hexagonal LaH3O3 (P63/m): theory against experiment

Lattice constant c
- calculated, DFT (PBEsol): 3.786 Å
- calculated, hybrid DFT (HSE06): 3.831 Å
- calculated, DFT (PBE): 3.845 Å
- calculated, DFT (r2SCAN): 3.84 Å
- lab: 3.859 Å (hexagonal)
- lab: 3.855 Å (hexagonal)
- lab: 3.86 Å (hexagonal)
- lab: 3.854 Å (X-ray diffraction)

Formation energy
- calculated, SevenNet-0 (machine-learned potential): -1.996 eV/atom
- calculated, r2SCAN+rVV10: -2.125 eV/atom
- calculated, r2SCAN+D4: -2.12 eV/atom
- calculated, DFT (r2SCAN): -2.086 eV/atom
- calculated, MACE-MPA-0 (machine-learned potential): -2.113 eV/atom
- calculated, DFT (PBE): -1.951 eV/atom
- calculated, DFT (PBEsol): -2.029 eV/atom
- calculated, DFT (LDA): -2.231 eV/atom
- calculated, hybrid DFT (HSE06): -2.02 eV/atom
- lab: -1410 kJ/mol, or -2.0877 eV/atom (formation enthalpy, 298.15 K)